Calculated properties

FrK3F4 (Cmmm); PBEsol (remark: without LO-TO splitting); top zone-centre optical mode 272 cm⁻¹
La2Ga2AlAs5 (I-4m2), on the lattice of In2Ga2AlAs5; PET-OMAD-S (machine-learned potential); lowest optical-branch frequency at the BZ center (negative for an imaginary mode) -70.58 cm⁻¹
RhNiSi4 (R-3m); PBEsol; elastic modulus C33 264.3 GPa; elastic modulus C44 49.47 GPa; Drude plasma energy ħω_p averaged over directions 5.048 eV; bare in-plane plasma frequency ω_p,ab 5.185 eV; ħω_p,c 4.761 eV; orientation-averaged ρλ product 17.59 10⁻¹⁶ Ω m²
La2CoCuC (P4/mmm); r2SCAN; unit-cell edge length a 5.311 Å; cell length c 3.598 Å; ρ 6.746 g cm⁻³; mean nearest-neighbour (NN) spacing 2.423 Å
GeO2 (Fddd); rigid-ion Morse (force field); average volume per atom 10.2 A^3/atom [observed: GeO2 (P42/mnm): volume = 9.26 Å³/atom (diffraction)]
KNbO3 (Amm2), -0.8% biaxial strain in the (010) plane; r²SCAN+D3(BJ)-ATM (remark: without LO-TO splitting); top zone-centre optical mode 597 cm⁻¹ [observed: unstrained KNbO3 (orthorhombic perovskite, Amm2): highest zone-centre phonon = 600 cm⁻¹ (ceramic, 300 K, Raman)]
HfW2N2 (Immm); PBEsol; electron-phonon resistivity at 300 K 32.2 μΩ·cm
NaCaLaBr6 (P3), -1.5% biaxial strain in the (11-20) plane; r2SCAN; calculated lowest direct bandgap 3.682 eV
BaAl2O4 (P6322), +1.5% uniaxial strain along [1-100]; PET-MAD-S 1.6+D3(BJ) (machine-learned potential); average volume per atom 14.8 A^3/atom [observed: unstrained BaAl2O4 (P6322): volume = 14.82 Å³/atom (diffraction)]
InGaAl2N4 (I-42m), +2.4% biaxial strain in the (001) plane; r2SCAN; energy relative to the unstrained structure 9.444 meV atom⁻¹; average in-plane stress (tensile positive) 5.298 GPa
MgSc2SnO6 (R3); MGGAC; calculated energy gap 4.96 eV
Zn3AsCl3 (Pm); r²SCAN+rVV10 (remark: doubtful: it includes the strain energy of another functional's geometry); E_f -0.95 eV/atom
La2YCu3O6 (C2/m); r²SCAN+D3(BJ)-ATM (remark: doubtful); hole effective mass (harmonic mean over directions) 2.316 mₑ
CuAgS2C2O6F6 (R3); optPBE-vdW; E_f -1.27 eV/atom
VHf2S3Se3 (P3m1), on the lattice of VPt2S3Se3; HSE06; average DOS within approximately ±0.2 eV of the Fermi level 0.077 states/eV per atom; electron spin polarization in an energy window around E_F 82.46 %; largest single-site spin moment (m_max) 1.338 Bohr magnetons
Mg2AgAlSe4 (I-42m), +2.4% biaxial strain in the (001) plane; PBEsol; calculated lowest direct bandgap 1.640 eV
Zr2TiAl (Fm-3m); r2SCAN (remark: doubtful); E_f -0.25 eV/atom
Rh2ZnAl (P4/mmm); HSE12s; calculated energy gap 0.00 eV
VSnS2Se2 (P-3m1); optB86b-vdW+SOC; average DOS within approximately ±0.2 eV of the Fermi level 0.333 states/eV per atom; largest single-site spin moment (m_max) 1.209 Bohr magnetons; largest magnitude of the atomic orbital moment μ_L 0.014 Bohr magnetons
α-V2O5 (Pmmn); rVV10; lowest optical-branch frequency at the BZ center (negative for an imaginary mode) 62.28 cm⁻¹
LiAgAl2 (P4/mmm); PBEsol; average volume per atom 15.5 A^3/atom
AuCu2Zn (I-4m2); r2SCAN; unit-cell edge length a 3.777 Å; cell length c 7.585 Å; ρ 11.95 g cm⁻³; mean nearest-neighbour (NN) spacing 2.671 Å
ZrCu2Zn (Fm-3m); PET-OMAD-S (machine-learned potential); longitudinal wave speed c_L in a polycrystal 4.585 km/s; S-wave velocity of the polycrystalline material 2.033 km/s; θ_D from the mean sound velocity 281.1 K
GaPTe2 (R-3m); LDA; R(589 nm) 84.76 %; refractive index at 589 nm 1.805; 589 nm extinction coefficient 6.286; refractive index at 193 nm 1.661; 193 nm extinction coefficient 1.858
beta-NbNO, +1% biaxial strain in the (010) plane; DSH; calculated lowest direct bandgap 3.205 eV [observed: NbNO (P21/c): band gap = 2.1 eV (film)]
CsIO3 (R3m); GW (G0W0@PBE); calculated energy gap 5.03 eV [observed: band gap = 4.2 eV (powder)]
In3AlPAs3 (R3m), -1.5% uniaxial strain along [1-100]; r²SCAN+D4; average volume per atom 25.9 A^3/atom
ScPdAs (F-43m); MS2; calculated energy gap 0.47 eV
TiCuAg (P6_3/mmc); MS1; calculated energy gap 0.00 eV
HfZrV10 (C2/m), -1.6% biaxial strain in the (001) plane; r2SCAN; calculated energy gap 0.00 eV
Ti5Cu3 (P-4m2); HISS; magnetization M 0.73 μB per atom
CBrN (Pmmn), at 6 GPa; r²SCAN+D3(BJ) (remark: without LO-TO splitting); top zone-centre optical mode 2262 cm⁻¹ [observed: CBrN (Pmmn) at ambient pressure: highest zone-centre phonon = 2190 cm⁻¹ (polycrystal, 78 K, Raman)]